Computed values

compound & space group & case & method & remark & calculated band gap [eV] & experiment \\
\hline
copper zinc gallium selenide Cu₂ZnGa₂Se₅ & Cm & - & AM05+U & - & 0.26 & - \\
Gd2Si2O7 & C2/m & -0.75% biaxial strain in the (100) plane & DD-RSH-CAM & - & 8.12 & - \\
Ga₂B₄As₃Sb₃ & P3m1 & (0001)-plane biaxial strain: +2%, cell clamped out of plane & vdW-DF-C09 & doubtful: the gap is so narrow that the bands may be crossed or inverted & 0.13 & - \\
tetragonal InAgS₂ & - & -1% uniaxial deformation along [100] & HSE & - & 1.52 & unstrained InAgS2 (chalcopyrite, I-42d): band gap = 1.9 eV (298 K, low-temperature form) \\
WNi₄ intermetallic & R3̄m & - & HISS & doubtful: the cell isn't fully relaxed & 0.00 & - \\
Cs₄HCl₂Br & P2/m & - & PBEsol0 & - & 4.84 & - \\
In2GaAsP2 & Cm & - & HSE & - & 0.00 & - \\
Nb2AgC & P63/mmc & - & MS-PBEl & - & 0.00 & - \\
magnesium tin selenide Mg₃Sn₂Se₅ & R3̄m & - & HSE & - & 0.93 & - \\
rhodium antimonide Rh₃Sb & P6₃/mmc & - & GGA-PBEsol & - & 0.00 & - \\
Hg4ZnS2Te3 & R3m & on the lattice of Cd4ZnS2Te3 & HSE & - & 0.00 & - \\
Ta₄Au intermetallic & I4/m & - & HISS & - & 0.00 & - \\
AlB2-type ZrB₂ & - & uniaxial strain ∥ [11̄00]: -2.4%, transverse dimensions constant & HSE & - & 0.00 & - \\
Ba₄Ge₃O₁₀ & I4/mmm & uniaxial strain ∥ [110]: +1.5%, transverse dimensions constant & HSE & - & 1.97 & - \\
B1 CdS & - & +1% (110) biaxial strain & HISS & - & 1.60 & unstrained CdS (hexagonal (greenockite)): band gap = 2.42 eV (direct) \\
lanthanum silver arsenide LaAgAs & P6₃/mmc & - & HISS & - & 0.00 & - \\
Zn₂Cd₃Se₃STe & Cm & +2% uniaxial deformation along [010] & GGA-PBEsol & - & 0.46 & - \\
ScAlPAs & R3m & +1% biaxial strain in the (11-20) plane & r²SCAN & - & 1.12 & - \\
Ag2ZrCl6 & R-3 & - & DSH & - & 5.46 & - \\
barium lanthanum selenide BaLa₂Se₄ & Fd3̄m & - & r²SCAN+D3(BJ) & - & 2.59 & - \\
sodium copper phosphide NaCu₄P₃ & R3̄m & - & HSE03 & - & 0.00 & - \\
NiPd intermetallic & R3̄m & with the lattice vectors of NiCu & HSE & - & 0.00 & - \\
layered CoLiO₂ & R3̄m & +3.6% uniaxial deformation along [11̄00] & r²SCAN+rVV10 & - & 1.76 & - \\
CdLaAuGa intermetallic & F4̄3m & - & HSE & - & 0.00 & - \\
ordered Ga₀.₇₅Al₀.₂₅P & R3m & -1.6% uniaxial deformation along [0001] & LDA & - & 1.33 & - \\
TiRh₂ intermetallic & Cmmm & +1% (001) biaxial strain & GGA-PBEsol & - & 0.00 & - \\
nickel aluminum germanide Ni₂AlGe & P4/mmm & - & r²SCAN-L & - & 0.00 & - \\
rhombohedral BaTiO3 & R3m & +1.6% biaxial strain in the (11-20) plane, other dimensions held & r²SCAN & - & 3.03 & unstrained BaTiO3 (perovskite, P4mm): band gap = 3.3 eV (approximate) \\
ordered ZnS₀.₂₅Te₀.₇₅ & Amm2 & - & HISS+SOC & - & 1.48 & - \\
ordered RbBr₀.₇₅I₀.₂₅ & Cmmm & - & r²SCAN+SOC & - & 4.25 & - \\
ordered Ga₀.₇₅In₀.₂₅N & R3m & - & revPBE0 & - & 2.43 & Ga0.75In0.25N (alloy, P63mc): band gap = 2.55 eV (film, 105 nm, 295 K, optical transmission) \\
titanium ruthenium silicide TiRuSi & P6̄2m & with the lattice vectors of TiCoSi & HSE & - & 0.00 & - \\